Calculated properties

We ran LDA (VWN) on a slab cut parallel to the (001) plane of Au<sub>2</sub>Ti (about 13 Å thick, with Ag for the outermost Au) (remark: doubtful) and found that its net spin moment is 0.00 μB/atom.
We ran DFT (r2SCAN) on TiZrPbCaO<sub>6</sub> (#6) (remark: doubtful: it includes the strain energy of another functional's geometry) and found that its ΔH<sub>f</sub> is -3.06 eV per atom.
When tin incorporated on the gallium sublattice in GaScO<sub>3</sub> (#161) (1 in 8) is calculated with DFT-PBE (remark: doubtful), the total magnetic moment per cell is 0.481 μB and the largest single-site spin moment (m<sub>max</sub>) is 0.148 μB.
When the (11-20) surface plane of NbTiN<sub>2</sub> (#187) (7.3 Å film) is calculated with DFT-PBE, the surface energy per unit area is 2.49 J m-2.
We ran MACE-MPA-0 (machine-learned potential) on the (001) surface of Mg2LaNi (Cmcm) (12.4 Å film) and found that its surface energy per unit area is 1.00 J m-2.
When a slab cut parallel to the (10-10) plane of BiRh (about 7 Å thick, with Sn for the outermost Bi) is calculated with DFT-PBE, the electron work function is 4.21 eV.
When Mn substituting for Fe in FeCo3B2 (Fmm2) (1 in 6) is calculated with DFT-PBE, the density of states within about 0.4 eV of the Fermi energy is 0.900 states/eV per atom, the spin polarisation near the Fermi level is -42.79 %, the total magnetic moment per cell is 32.54 μB and the largest single-site spin moment (m<sub>max</sub>) is 2.272 μB.
We ran DFT-PBEsol on Hg<sub>2</sub>Mg (#139) and found that its mean atomic volume is 21.2 Å3/atom. Experiment gives it a volume of 21.60 Å³/atom (diffraction).